Simulation summary

Compound; Symmetry; System; Theory; Remark; Highest Γ-point phonon frequency [cm-1]; measured
3R-S2W; -; at p = 1 GPa; r2SCAN+D3(BJ); without LO-TO splitting; 440; S2W (P63/mmc) at ambient pressure: highest zone-centre phonon = 438.3 cm⁻¹ (powder, 300 K, infrared reflectance)
Mg3STe2; P-3m1, #164; -1% biaxial strain parallel to (10-10); r2SCAN meta-GGA; without LO-TO splitting; 311; -
O5Os2; C2/m, #12; -; PET-OMat-S (machine-learned potential); without LO-TO splitting; 848; -
AgAlS4Si; I-4, #82; -; r2SCAN meta-GGA; without LO-TO splitting; 524; -